r²SCAN predicts that zircon-type TmVO₄ has a κ_L along a at 300 K (BTE, r2SCAN) of 6.89 W/m-K, a phonon thermal conductivity along b at 300 K from r²SCAN Boltzmann transport calculations of 6.89 W/m-K, a c-axis κ_lat at 300 K from first-principles Boltzmann transport (r²SCAN) of 8.45 W/m-K, a κ-weighted median phonon MFP (r2SCAN, BTE, 300 K) of 29.9 nm, a directionally averaged lattice thermal conductivity κ_l at 300 K for a monoisotopic composition (Peierls–Boltzmann equation, r2SCAN) of 7.42 W/m-K and a 4ph scattering rate Γ_4ph normalised by the total rate for heat-carrying modes at 300 K (BTE with r2SCAN force constants) of 6.7 %.
HSE06 predicts that MgZnSi₂Sb₄ (I4̄) has a heat of formation of -0.07 eV/atom.
r2SCAN with spin-orbit coupling gives monoclinic GeAs (C2/m) a signed inversion gap at the r2SCAN level (positive if normal, negative if inverted) of 0.67 eV.
r²SCAN predicts that Ba₂NiO₄ (I4/mmm) has a heat of formation of -2.09 eV/atom.
Measurements on YAsO4 (I41/amd) find a volume of 12.40 Å³/atom (diffraction). r²SCAN gives zircon-type YAsO₄ a volume per atom of 13.1 Å³ per atom.
r²SCAN gives K2MnCr2Se6 (C2/m) a highest Γ-point phonon frequency without LO–TO splitting of 283 cm⁻¹, a fraction of the total IR intensity in the strongest line of 42 %, an integrated molar absorption coefficient of the strongest IR line of 794 km/mol per formula unit, a ΣI_IR/V (all modes) of 6.93 km/mol per Å³ and a frequency of the most intense IR-active mode of 238 cm⁻¹.
perturbation theory (r2SCAN) predicts that AuGaTeS (Cc) has an ε_∞ (AMSET input) of 8.6.
r²SCAN gives the (112̄1) LaRh₆Si₄ surface (P6̄m2) a γ_surf of 1.94 J/m2.
r²SCAN gives the (110) Ni₃Sb surface (Pmmn) (spin polarisation off) a WF of 4.53 eV.
G0W0@r2SCAN gives Mg₆SiO₈ (Fm3̄m) (start: r²SCAN) a lowest direct r2SCAN+G0W0 bandgap of 8.47 eV and an offset of the smallest direct gap above the band gap in G0W0 starting from r2SCAN of 0.02 eV.
r²SCAN gives Ti₂Te (C2/m) a plasma frequency anisotropy ω_p,mid/ω_p,max along the principal axes of 0.59, an α_sol (flat surface) of 50 %, a light transmittance τ_v of a layer of thickness 10 nm under daylight illumination of 31 %, a localized surface plasmon resonance quality factor −ε_1/ε_2 at 250 nm of 0.05, a reflectance (250 nm) of 39 % and a difference in reflectivity between polarization directions at a wavelength of 250 nm of 6 points.
r²SCAN gives HfAg (P4/nmm) an incompressibility of 127 GPa.